Simulation summary

LAK predicts that HfCuIr2Co2Al2 in P-4m2, No. 115 (+3% (001) biaxial strain) has a density of states within about 0.2 eV of the Fermi level of 0.327 states/eV per atom.
MACE-MPA-0 (machine-learned potential) predicts that CaMg5ZnCu intermetallic in C2/m, No. 12 has a transverse speed of sound in a polycrystal of 2.371 km/s and an elastic Debye temperature of 279.3 K.
PBEsol gives Mg2HfAl intermetallic in P4/mmm, No. 123 a volume of 19.3 Å³ per atom.
HSE06 gives rhodium bismuth selenide (RhBiSe) in P213, No. 198 (+1% (111) biaxial strain) a calculated smallest direct gap of 1.046 eV, an energy relative to the unstrained cell of 2.477 meV/atom and a mean in-plane stress, positive in tension of 2.020 GPa.
PBEsol predicts that beryllium cadmium tin oxide (BeCdSnO4) in I-4, No. 82 has a volume of 13.4 Å³ per atom.
r2SCAN predicts that CoPtCu5 intermetallic in R3m, No. 160 (+2.4% (0001) biaxial strain, out-of-plane dimension fixed) has a density of states within about 0.2 eV of the Fermi level of 0.428 states/eV per atom, a spin polarisation near the Fermi level of -25.19 %, a largest spin moment on one atom of 2.018 μB and a mean in-plane stress, positive in tension of 9.347 GPa.
PET-OMat-S (machine-learned potential) predicts that Fe3CoMnNi in P4mm has an elastic constant C44 of 109.9 GPa and a Poisson's ratio (Hill average) of 0.366.
PET-OMat-S (machine-learned potential) gives lead hafnium sulfide (PbHfS3) in R3c, No. 161 (-2.4% (0001) biaxial strain) a volume of 23.8 Å³ per atom. Experimentally, unstrained PbHfS3 (Pnma) has a volume of 23.40 Å³/atom (diffraction).
vdW-DF3-opt1 predicts that HfZrB in P2/m has a density of states within about 0.4 eV of the Fermi level of 0.641 states/eV per atom.
PBEsol gives Ru2NiCu5 in C2/m a mean distance from the Ru site to its 14 nearest neighbours of 2.666 Å.
PET-OMat-S (machine-learned potential) predicts that YAgAl intermetallic in P-62m, No. 189 has a formation energy of -0.44 eV per atom.
r2SCAN gives ScInSi2O7 in Imma, No. 74 (-3% (001) biaxial strain, out-of-plane dimension fixed) an electron effective mass of 0.60 electron masses.